compound & symmetry & system & functional & result & experiment \\
\hline
alpha-cristobalite SiO2 & P41212 & - & DFT-PBEsol & lattice constant a 5.047 Å; density 2.226 g/cm³; mean distance to the nearest neighbour 1.620 Å & a = 4.97, c = 6.94 Å (low-cristobalite), density 2.26 g/cm³ (cristobalite, X-ray density, phase in fly ash sintered at 1200 C, X-ray diffraction) \\
ferroelectric LiTaO3 & R3c & +1% uniaxial strain along [11-20] & DFT-PBEsol & lattice constant a 5.153 Å; lattice constant c 13.74 Å; density 7.397 g/cm³; mean distance to the nearest neighbour 1.947 Å; shortest distance from O to its first shell of neighbours 1.921 Å; longest distance from O to its first shell of neighbours 2.303 Å & unstrained LiTaO3 (R3c): a = 5.154, c = 13.781 Å (single crystal, 298 K, congruent composition); unstrained LiTaO3 (trigonal, R3c): density 7.45 g/cm³ (single crystal, 298 K) \\
TlFeHfF₇ & Cmcm & - & PBE+U & lattice constant a 6.632 Å; lattice constant b 11.16 Å; lattice constant c 8.297 Å & - \\
Ba₂LaCu₂TaO₈ & P4/mmm & - & DFT-r2SCAN & lattice constant a 3.973 Å; lattice constant c 12.06 Å; density 7.410 g/cm³; mean distance to the nearest neighbour 2.146 Å & a = 3.967, c = 12.052 Å (diffraction) \\
KCdMnF₆ & Imma & - & PBE+U & lattice constant a 7.157 Å; lattice constant b 7.759 Å; lattice constant c 10.15 Å & - \\
2H-WTe₂ & - & -0.75% uniaxial strain along [1-100] & rVV10 & lattice constant a 3.578 Å; lattice constant c 14.28 Å; density 9.166 g/cm³; mean distance to the nearest neighbour 2.763 Å; shortest distance from Te to its first shell of neighbours 2.763 Å; longest distance from Te to its first shell of neighbours 2.768 Å & unstrained WTe2 (orthorhombic, Pmn21): density 9.51 g/cm³ \\
Si6C5Ge & Cm & - & DFT-PBE & lattice constant a 16.95 Å; lattice constant b 3.163 Å; lattice constant c 5.653 Å; density 3.493 g/cm³; mean distance to the nearest neighbour 1.932 Å; β of the conventional cell 109.1 ° & - \\
Ga₃NO₃ & P6₃/m & +0.5% biaxial strain in the (0001) plane & DFT-PBEsol & lattice constant a 8.283 Å; lattice constant c 3.099 Å; density 4.891 g/cm³; mean distance to the nearest neighbour 1.858 Å; shortest distance from Ga to its first shell of neighbours 1.833 Å; longest distance from Ga to its first shell of neighbours 1.897 Å & - \\
Ba2LaNbO6 & C2/m & -1% biaxial strain in the (100) plane & DFT-PBE & lattice constant a 10.61 Å; lattice constant b 6.076 Å; lattice constant c 6.143 Å; density 6.133 g/cm³; mean distance to the nearest neighbour 2.188 Å; shortest distance from Ba to its first shell of neighbours 2.714 Å & - \\
Ga₄Al₂N₅P & P3m1 & +2.4% biaxial strain in the (0001) plane & DFT-PBE & lattice constant a 3.361 Å; lattice constant c 16.06 Å; density 4.585 g/cm³; mean distance to the nearest neighbour 1.984 Å; shortest distance from P to its first shell of neighbours 2.235 Å; longest distance from P to its first shell of neighbours 2.395 Å & - \\
In₅P₃As₂ & R3m & +1% uniaxial strain along [0001] & DFT-PBEsol & lattice constant a 4.207 Å; lattice constant c 52.17 Å; density 5.088 g/cm³; mean distance to the nearest neighbour 2.576 Å; shortest distance from P to its first shell of neighbours 2.558 Å; longest distance from P to its first shell of neighbours 2.570 Å & - \\
rhombohedral AlF₃ & - & - & DFT-PBEsol & lattice constant a 4.978 Å; lattice constant c 12.53 Å; density 3.112 g/cm³; mean distance to the nearest neighbour 1.810 Å; shortest distance from Al to its first shell of neighbours 1.810 Å; longest distance from Al to its first shell of neighbours 1.810 Å & a = 4.92, c = 12.48 Å (D0_14), density 3.1 g/cm³ (trigonal) \\
FeMn₂CSn & P4/mmm & - & DFT-PBE & lattice constant a 3.876 Å; lattice constant c 3.896 Å; density 8.411 g/cm³; mean distance to the nearest neighbour 2.101 Å; shortest distance from Fe to its first shell of neighbours 1.948 Å; longest distance from Fe to its first shell of neighbours 1.948 Å & - \\
Sr₂ZnMoO₆ & I4/m & - & DFT-PBEsol & lattice constant a 5.543 Å; lattice constant c 8.013 Å; density 5.836 g/cm³; mean distance to the nearest neighbour 2.060 Å & a = 5.587, c = 7.986 Å (diffraction) \\
Pt₂NiCu₃ & P3̄m1 & -1% biaxial strain in the (0001) plane & DFT-PBE & lattice constant a 2.664 Å; lattice constant c 12.84 Å; density 13.46 g/cm³; mean distance to the nearest neighbour 2.602 Å; shortest distance from Ni to its first shell of neighbours 2.657 Å; longest distance from Ni to its first shell of neighbours 2.664 Å & - \\
Sr2SnPbO6 & P4/mmm & at 2 GPa & DFT-PBE & lattice constant a 4.173 Å; lattice constant c 8.359 Å; density 6.812 g/cm³; mean distance to the nearest neighbour 2.231 Å; shortest distance from Sr to its first shell of neighbours 2.904 Å; longest distance from Sr to its first shell of neighbours 3.003 Å & - \\
CoNi3 & Cmmm & - & DFT-PBEsol & lattice constant a 4.891 Å; lattice constant b 6.960 Å; lattice constant c 2.437 Å; density 9.408 g/cm³; mean distance to the nearest neighbour 2.437 Å; shortest distance from Ni to another atom 2.437 Å & - \\
ScVGe4 & F222 & +1% biaxial strain in the (010) plane & DFT-PBE & lattice constant a 5.148 Å; lattice constant b 8.700 Å; lattice constant c 9.018 Å; density 6.354 g/cm³; mean distance to the nearest neighbour 2.694 Å; shortest distance from V to its first shell of neighbours 2.700 Å & - \\
KY₂CuS₄ & Cmcm & - & DFT-PBEsol & lattice constant a 3.900 Å; lattice constant b 13.32 Å; lattice constant c 13.52 Å; density 3.866 g/cm³; mean distance to the nearest neighbour 2.552 Å; shortest distance from K to its first shell of neighbours 3.061 Å & a = 3.947, b = 13.345, c = 13.668 Å (diffraction, on the paper's own axes) \\
vacancy-ordered double perovskite Cs₂SnI₆ & - & - & DFT-PBEsol & lattice constant a 11.55 Å; density 4.933 g/cm³; mean distance to the nearest neighbour 3.142 Å & a = 11.628 Å (cubic vacancy-ordered perovskite, powder XRD) \\
CrMnAs₂ & P3̄m1 & - & DFT-PBE & lattice constant a 3.668 Å; lattice constant c 5.516 Å; density 6.635 g/cm³; mean distance to the nearest neighbour 2.524 Å & - \\
In₄Te₂SeS & Fmm2 & +2% biaxial strain in the (010) plane & DFT-PBEsol & lattice constant a 7.018 Å; lattice constant b 11.24 Å; lattice constant c 11.72 Å; density 5.928 g/cm³; mean distance to the nearest neighbour 2.830 Å; shortest distance from Se to its first shell of neighbours 2.644 Å & - \\
PdBrCl & Cc & -2% uniaxial strain along [100] & rev-vdW-DF2 & lattice constant a 12.12 Å; lattice constant b 3.876 Å; lattice constant c 6.488 Å; density 4.937 g/cm³; mean distance to the nearest neighbour 2.371 Å; shortest distance from Pd to its first shell of neighbours 2.338 Å & - \\
B2 YZn & Pm-3m & - & DFT-PBEsol & lattice constant a 3.518 Å; density 5.886 g/cm³; mean distance to the nearest neighbour 3.046 Å & a = 3.577 Å (CsCl type, 298 K) \\